## trigonal ordered K0.5Na0.5BaVO4 (No. 164)
derived from our DFT code (HSE06), and from the study of self-trapping (r2SCAN, with the carrier's self-interaction removed) results
calculated band-gap energy reduced by the depth of the small hole polaron level: 3.01 eV

## GaSb:Zn ([Zn] = 10^17.5 cm⁻³, growth temperature 425 °C, anion share 0)
VASP (PBEsol) results
decimal logarithm of the hole number density per cubic centimetre: 19.50
base-10 logarithm of the compensating charge per cubic centimeter: 13.32
base-10 logarithm of the equilibrium solubility in cm⁻³: 20.32
solute supersaturation Δμ: -0.612 eV

## monoclinic TaS3 (No. 11)
rev-vdW-DF2 results
calculated density: 6.37 g/cm³
energy relative to the most stable decomposition products: 34 meV/atom
Fermi-level density of states: 0.23 per eV per atom
experiment: TaS3 (monoclinic, P21/m): density = 6.2 g/cm³ (X-ray diffraction)

## B2 PdBe (Pm-3m), (110) surface
DFT-r2SCAN results
workfunction: 5.07 eV

## cubic FeBe4Al (No. 216)
DFT-r2SCAN results
maximum magnetic moment on an individual atom: 1.81 μ_B
magnetization: 0.00 T
magnitude of the spin polarisation of the Fermi-level density of states: 0.0 %
lowest energy among non-FM spin configurations, referenced to FM: -121 meV per magnetic atom

## hexagonal LaZrOs4 (No. 186)
DFT-PBE results
formation enthalpy: -0.11 eV atom⁻¹

## tetragonal V5Si3
DFT-r2SCAN results
magnetization M: 0.00 μB/atom

## Ra2ScGaO5 (Imma)
DFT-r2SCAN results
magnetization M: 0.00 μB/atom

## hexagonal ordered Hg0.5Cd0.5O (No. 194)
r2SCAN+rVV10 results
magnetization M: 0.00 μB/atom

## berndtite (SnS2) (No. 164), (0001) surface
r2SCAN+rVV10 results
CBM depth below vacuum (semi-local functional): 5.23 eV
E_vac − E_VBM (semilocal DFT): 6.97 eV
experiment: SnS2 (P-3m1): electron affinity = 4.24 eV, ionisation energy = 6.54 eV

## BN: monolayer hexagonal BN with 1 C, 1 N and 1 H added, structure 777c06
Our DFT code (PBEsol) results
ΔE vs. initial structure: -0.90 eV

## α-ZrNI (No. 59), (001) surface
r2SCAN+rVV10 results
E_vac − E_VBM (semilocal DFT): 6.11 eV
CBM depth below vacuum (semi-local functional): 4.45 eV

## tetragonal CaSnAs2 (No. 140)
DFT-HSE06 results
calculated minimum direct band gap: 0.81 eV

## Li2PbZnO4 (P2/m)
r2SCAN+rVV10 results
calculated density: 6.98 g/cm³
energy relative to the most stable decomposition products: 40 meV/atom
atomization energy per atom: 4.03 eV atom⁻¹

## RhF3 (R-3c)
DFT-r2SCAN results
V/N: 11.7 Å^3/atom
experiment: volume = 11.64 Å³/atom (diffraction)

## cubic ThNiSb (No. 216)
DFT-r2SCAN results
magnetization M: 0.00 μB/atom

## tetragonal KBa2VO5 (No. 140)
DFT-r2SCAN results
magnetization M: 0.00 μB/atom

## delafossite CuAlO2 (No. 166), (01-12) surface
DFT-r2SCAN results
E_vac − E_VBM (slab's XC functional): 5.03 eV
E_vac − E_CBM with the slab's XC functional: 2.79 eV

## tetragonal NaLi2Au2 (No. 127), (110) surface
PET-MAD results
transition-state energy ETS for dissociative adsorption of NH3 (ML force field for both relaxation and energies): 0.68 eV
ΔE_ads of undissociated NH3 (relaxed and computed with an ML potential): -0.54 eV
machine-learned force field (MLFF) energy of side-by-side NH3 dissociation products at MLFF-optimized geometries: -1.12 eV

## (P, S)-codoped ZnTe (10^18.8 and 10^17.5 cm⁻³, respectively) grown at 1000 °C and an anion share of 1
Our DFT code (r2SCAN) results
decimal logarithm of the hole number density per cubic centimetre: 19.51
thermal ionisation energy of the acceptor: 0.0447 eV
base-10 logarithm of the compensating charge per cubic centimeter: 14.79
solute supersaturation Δμ: -0.156 eV

## orthorhombic HoYCl6 (No. 22)
r2SCAN+rVV10 results
remark: 4f moments left out
magnetization M: 0.00 μB/atom

## Pd film deposited at 0.02 ML/s on the Rh(100) substrate held at 418 K
PBE barriers and bonds in kinetic Monte Carlo results
log10 of the number of islands per cm²: 12.26
seed-layer fraction not covered at 1 monolayers: 13.7 %

## MoS2, doped with 10^17.6 cm⁻³ Nb, grown at 700 °C with anion share 0.6
Our DFT code (r2SCAN) results
remark: an upper limit
base-10 logarithm of the compensating charge per cubic centimeter: 12

## GaSb strained by +1.5%
HSE with spin-orbit coupling, exact exchange interpolated by composition results
height of the lowest X or L valley: 0.256 eV

## cubic ScTiPt2 (No. 225)
r2SCAN+rVV10 results
calculated band gap: 0.00 eV

## Sn2Bi4TeSe (R3m)
rev-vdW-DF2 results
formation enthalpy: -0.15 eV atom⁻¹

## orthorhombic CsSrPd3Sb3 (No. 47)
r2SCAN+rVV10 results
calculated density: 6.85 g/cm³
energy relative to the most stable decomposition products: 110 meV/atom
atomization energy per atom: 3.69 eV atom⁻¹
Fermi-level density of states: 0.51 per eV per atom

## potassium-doped SnO with a dopant concentration of 10^20.1 cm⁻³, annealed at 275 °C after growth at 400 °C, an anion share of 1 and a hydrogen partial pressure of 10^−2.5 bar
VASP (PBEsol) results
remark: hydrogen from H2 or its compound with the anion, whichever gives it the lower chemical potential
decimal logarithm of the hole number density per cubic centimetre: 20.12
base-10 logarithm of the compensating charge per cubic centimeter: 14.95
solute supersaturation Δμ: 0.457 eV

## tetragonal CsReO4 (No. 88)
DFT-r2SCAN results
STH binding energy: 0.85 eV
single-particle level of the hole polaron measured from the VBM: 2.46 eV

## tetragonal LaAgTe2 (No. 113)
r2SCAN+rVV10 results
magnetization M: 0.00 μB/atom

## Zr2Ru2PtGe2 (P-4m2), no spin
DFT-r2SCAN results
formation enthalpy: -0.72 eV atom⁻¹

## ZrIr2 (Pnma)
DFT-r2SCAN results
magnetization M: 0.00 μB/atom